Compound; Symmetry; Method; Remark; Maximum zone-center phonon frequency (no LO-TO splitting) [cm⁻¹]; lab value
211 MAX phase V2AlC; -; DFT (PBEsol); without LO-TO splitting; 723; -
Ta4AlC3; P63/mmc; DFT (r2SCAN); without LO-TO splitting; 714; highest zone-centre phonon 685 cm⁻¹ (α, highest Raman-active mode, E1g, Raman spectroscopy)
rocksalt SrO; Fm-3m, No. 225; rVV10; without LO-TO splitting; 211; highest zone-centre phonon 224.2 cm⁻¹ (TO mode)
KI; Fm-3m, No. 225; r2SCANh; without LO-TO splitting; 100; KI (Fm-3m): highest zone-centre phonon 101 cm⁻¹ (film, far-infrared transmission)
tetragonal BiOBr; P4/nmm, No. 129; revTPSS; "it relaxed far from the starting structure; without LO-TO splitting"; 486; -
GaAs; -; PBEsol, harmonic, on the crystal relaxed again in that; without LO-TO splitting; 263; highest zone-centre phonon 269 cm⁻¹ (far-infrared ellipsometry)
corundum-type Mg4Ta2O9; P-3c1, No. 165; BEEF-vdW; without LO-TO splitting; 788; highest zone-centre phonon 823 cm⁻¹ (powder, 84 K, Raman scattering)
Mg3Al2Si3O12; Ia-3d, No. 230; PET-OMat, harmonic, on a structure that the potential relaxed and DFT didn't; without LO-TO splitting; 1024; -
elpasolite Cs2AgBiBr6; -; r2SCAN+D4; without LO-TO splitting; 178; highest zone-centre phonon 177.3 cm⁻¹ (single crystal, multi-wavelength Raman spectroscopy)
KLuW2O8; C2/c, No. 15; MS2; without LO-TO splitting; 939; -
fluorite-type SrCl2; Fm-3m, No. 225; r2SCAN+rVV10; without LO-TO splitting; 189; -
rocksalt AgBr; -; vdW-DF3-opt2; without LO-TO splitting; 87; highest zone-centre phonon 79 cm⁻¹ (290 K, far-infrared reflection)
rocksalt EuS; -; PBE0; without LO-TO splitting; 169; zone-centre TO phonon 178.4 cm⁻¹ (cubic, IR measurement)
rocksalt NbC; -; PBE+D3; without LO-TO splitting; 542; zone-centre TO phonon 17 THz (zone-centre optical mode, TO and LO not distinguished)
wolframite-type MgWO4; P2/c, No. 13; vdW-DF2; without LO-TO splitting; 858; highest zone-centre phonon 916.8 cm⁻¹ (wolframite, single crystal, Raman scattering)
wurtzite CdSe; P63mc; hybrid DFT (HSE06); without LO-TO splitting; 183; -
tetragonal Na3SbS4; P-421c; PBEsol, harmonic, on the crystal relaxed again in that; without LO-TO splitting; 380; -
molybdite (MoO3); -; DFT (r2SCAN); without LO-TO splitting; 1059; highest zone-centre phonon 1004 cm⁻¹ (298 K, b_u Mo-O stretch, infrared)
NaCl; -; PET-OMat, harmonic, on a structure that the potential relaxed and DFT didn't; without LO-TO splitting; 153; NaCl (Fm-3m): highest zone-centre phonon 164 cm⁻¹ (film, far-infrared transmission)
spinel LiTi2O4; Fd-3m, No. 227; r2SCAN+U, harmonic; without LO-TO splitting; 637; LiTi2O4 (Fd-3m): highest zone-centre phonon 625.4 cm⁻¹ (film, 294 K, polarised Raman scattering)
tetragonal SrMoO4; -; r2SCAN+rVV10; without LO-TO splitting; 905; highest zone-centre phonon 887 cm⁻¹ (powder, Raman)
stannite Cu2CoSnS4; -; B3LYP; without LO-TO splitting; 332; -
K2SO4; Pnma, No. 62; optB86b-vdW; without LO-TO splitting; 1117; highest zone-centre phonon 1146 cm⁻¹ (powder, Raman)
Ba2YCu3O7; Pmmm; DFT-LDA; without LO-TO splitting; 598; -